{"formula": "rock-salt VO", "sg": "Fm-3m", "case": "-3% biaxial strain in the (110) plane", "xc": "DFT (LDA)", "theoretical band gap [eV]": 0.00}
{"formula": "Hf2Ag", "sg": "I4/mmm", "xc": "DFT (LDA)", "volume [Å³/atom]": 19.3}
{"formula": "C15 HfNi2", "sg": "Fd-3m", "xc": "DFT-PBEsol", "remark": "without LO-TO splitting", "top optical phonon [cm-1]": 360}
{"formula": "InGaN2", "sg": "R3m", "xc": "PET-OMat-S (machine-learned potential)", "volume [Å³/atom]": 13.9}
{"formula": "WN", "sg": "P6_3mc", "xc": "DFT-PBEsol", "lowest optical phonon at the zone centre (negative if imaginary) [cm⁻¹]": 84.30}
{"formula": "InAs", "sg": "P6_3mc", "case": "constrained to the InP lattice", "xc": "DFT-PBE", "shear modulus (Hill average) [GPa]": 23.03, "Young's modulus (Hill average) [GPa]": 63.00, "elastic constant C11 [GPa]": 112.9, "elastic constant C12 [GPa]": 69.25, "elastic constant C13 [GPa]": 54.45, "elastic constant C33 [GPa]": 133.7, "measured": "unstrained InAs (F-43m): shear modulus 29.5 GPa (isotropic average of measured elastic constants), Young's modulus 74 GPa"}
{"formula": "TaSi2C2Sn", "sg": "P3m1", "xc": "DFT-PBE", "remark": "doubtful: it includes the strain energy of another functional's geometry", "energy of formation [eV/atom]": 0.22}
{"formula": "RuPdZn2", "sg": "Pmm2", "case": "biaxially strained by +0.5% in the (010) plane", "xc": "DFT (LDA)", "lattice constant a [Å]": 2.667, "lattice constant b [Å]": 4.119, "lattice constant c [Å]": 4.892, "density [g/cm³]": 10.45, "mean distance to the nearest neighbour [Å]": 2.590, "shortest distance from Pd to its first shell of neighbours [Å]": 2.604}
{"formula": "RuIr", "sg": "C2/m", "xc": "DFT-PBEsol", "mean distance from the Ir site to its 12 nearest neighbours [Å]": 2.689}
{"formula": "In2AlSb3", "sg": "P3m1", "xc": "HSE06@PBE", "theoretical band gap [eV]": 0.73}
{"formula": "ordered Sn0.25Si0.25Ge0.5", "sg": "R3m", "case": "biaxially strained by +1% in the (10-10) plane", "xc": "LAK", "density of states within about 0.2 eV of the Fermi level [states/eV per atom]": 0.016}
{"formula": "Ge3Si3N8", "sg": "Imm2", "case": "+2% biaxial strain in the (001) plane", "xc": "GLLB-SC", "mean electron mass [m_e]": 0.39}
{"formula": "ordered In1.5Al0.5O3", "sg": "R3", "case": "+3.6% shear deformation between [1-100] and [0001]", "xc": "DFT-PBEsol", "mean electron mass [m_e]": 0.18}
{"formula": "ordered Hf0.25Ti0.75O2", "sg": "Pm", "case": "biaxially strained by -2% in the (001) plane", "xc": "PET-OMAD-S (machine-learned potential)", "volume [Å³/atom]": 17.1}
{"formula": "ordered In0.5Al0.5N", "sg": "Pmc2_1", "xc": "PET-OMat-S (machine-learned potential)", "lowest optical phonon at the zone centre (negative if imaginary) [cm⁻¹]": 94.44}
{"formula": "ordered Mg0.125Cd0.25Zn0.625Te", "sg": "P3m1", "xc": "PET-MAD-S 1.6 (machine-learned potential)", "volume [Å³/atom]": 30.7}